First-principles data

Ag2 Al1 Cu1 [#8], Cm site ordering, fraction of unlike pairs = 50% by DFT (r2SCAN) -> formation energy -0.02 eV/atom
Ag1 F4 Li1 [#14] by PBE+D3(BJ) (remark: doubtful) -> hole mass (harmonic mean over directions) 4.853 m_e
Hf2ZrTiO8 [P-42m] by SevenNet-0 (machine-learned potential) -> volume 11.0 Å³/atom
cubic perovskite SrZrO3 by DFT (LDA) -> calculated band gap 3.15 eV
Al1 Bi4 Cd1 Sr2 [#119] by DFT (PBE) -> density of states within about 0.2 eV of the Fermi level 0.246 states/eV per atom
Cd2 S3 Se1 Zn2 [#8] by DFT (PBEsol) -> calculated band gap 1.21 eV
Al1 Ga1 N1 Sb1 [#25] by revPBE -> density of states at the Fermi level 0.308 states/eV per atom, mean Fermi velocity 7.635 10⁵ m/s
CsCl-type RuSi [Pm-3m], at 12 GPa by DFT (PBE) -> lattice constant a 2.898 Å, density 8.814 g/cm³, mean distance to the nearest neighbour 2.510 Å, shortest distance from Si to its first shell of neighbours 2.510 Å, longest distance from Si to its first shell of neighbours 2.510 Å, change in volume -4.203 %; vs observed: RuSi (α, CsCl type, Pm-3m) at ambient pressure: a = 2.9 Å; RuSi (β, B2, Pm-3m) at ambient pressure: density 8.5 g/cm³
β-BiI, biaxially strained by +1% in the (100) plane by optB88-vdW -> calculated smallest direct gap 0.465 eV; vs observed: BiI (C2/m): band gap 0.12 eV (at 316 K, by angle-resolved photoemission, on a single crystal)
Mo1 S1 Se1, two-dimensional structure by r2SCAN+rVV10 (remark: doubtful) -> ionization energy 6.22 eV
Mg1 O4 Sn3 [#8] by rev-vdW-DF2 -> mean electron effective mass 0.39 m_e
Hf1 N6 Zr5 [#8], biaxially strained by -2.4% in the (001) plane by DFT (PBEsol) -> longest distance from Zr to its first shell of neighbours 2.339 Å, strain normal to the (001) plane 1.747 %
alpha-HfNBr by GW (G₀W₀@PBE) -> calculated band gap 3.37 eV
Ag2 Li1 Pb1 [#225], keeping the LiAg2Sn lattice by DFT (r2SCAN) -> density of states within about 0.2 eV of the Fermi level 0.221 states/eV per atom, mean Fermi velocity 11.88 10⁵ m/s
Ru2Cu3Al3 [P-6m2] by DFT (PBEsol) -> calculated band gap 0.00 eV
zinc-blende BeSe [F-43m], +4.5% shear strain between [110] and [001] by GW (G₀W₀@PBE) -> calculated smallest direct gap 5.400 eV; vs observed: unstrained BeSe (zincblende, F-43m): smallest direct gap 5.5 eV (direct gap at zone centre)
ordered Sn0.25Ge0.75S [#8] by hybrid DFT (HSE06) (remark: doubtful: the step to a band edge, which was taken from another method's bands, may not hold here) -> calculated band gap 0.00 eV; vs observed: Sn0.25Ge0.75S (Pnma): band gap 1.4 eV (nanostructure, diffuse reflectance)
elpasolite Rb2KInF6, biaxially strained by +1.2% in the (001) plane by DFT (PBEsol) -> hole mass (harmonic mean over directions) 2.202 m_e, energy relative to the unstrained cell 0.825 meV/atom, mean in-plane stress, positive in tension 0.994 GPa
TiPO4 [Cmcm], +1% biaxial strain in the (010) plane by DFT (PBEsol) -> lattice constant a 5.537 Å, lattice constant b 7.963 Å, lattice constant c 5.879 Å, density 3.660 g/cm³, mean distance to the nearest neighbour 1.621 Å, shortest distance from O to its first shell of neighbours 1.536 Å; vs observed: TiPO4 (Cmcm): a = 5.298, b = 7.911, c = 6.347 Å (X-ray diffraction, on the paper's own axes)
Al1 N2 Y1 [#156] by DFT (r2SCAN) -> volume 14.3 Å³/atom
Nb1 O6 Rb2 Ta1 [#123] by DFT (PBE) -> lowest optical phonon at the zone centre (negative if imaginary) -277.4 cm⁻¹
TiAl2 [Cmmm], +1.5% uniaxial strain along [001] by PET-OMat-S (machine-learned potential) -> lowest optical phonon at the zone centre (negative if imaginary) 199.3 cm⁻¹
B4 V3 [#71] by revPBE -> calculated band gap 0.00 eV
K2ReCl3Br3 [R3m] by DFT (PBE) -> formation energy -1.18 eV/atom
CrB-type VB, biaxially strained by +1.5% in the (001) plane by WC -> density of states within about 0.2 eV of the Fermi level 0.320 states/eV per atom, mean Fermi velocity 3.809 10⁵ m/s
Ca4 Fe2 O8 Sr1 [#139] by PBE+U -> formation energy -2.65 eV/atom
C1 N2 Ta6 [#149], ε_[0001] = -1.2%, uniaxial by PET-OMAD-S (machine-learned potential) -> volume 13.2 Å³/atom
Rb5NaSe3 [P-62m] by DFT (PBE) -> formation energy -0.93 eV/atom
Fe1 Ni1 [#59], biaxially strained by +1% in the (001) plane by DFT (PBEsol) -> lattice constant a 2.529 Å, lattice constant b 3.436 Å, lattice constant c 5.031 Å, density 8.699 g/cm³, mean distance to the nearest neighbour 2.446 Å, shortest distance from Fe to its first shell of neighbours 2.446 Å; vs observed: unstrained Fe1 Ni1 (tetrataenite, P4/mmm): density 8.28 g/cm³
As2 F2 Nb1 Sb1 [#187] by DFT (LDA) -> density of states within about 0.2 eV of the Fermi level 0.306 states/eV per atom
Pt1 Si1 [#216] by PW91 (remark: doubtful: it includes the strain energy of another functional's geometry) -> energy relative to the Pnma structure 258.8 meV/atom
Ge1 Mg1 O5 Ti1 [#38], biaxially strained by +3% in the (100) plane by DFT (PBEsol) -> lattice constant a 9.688 Å, lattice constant b 3.788 Å, lattice constant c 10.02 Å, density 4.059 g/cm³, mean distance to the nearest neighbour 1.921 Å, shortest distance from Mg to its first shell of neighbours 1.991 Å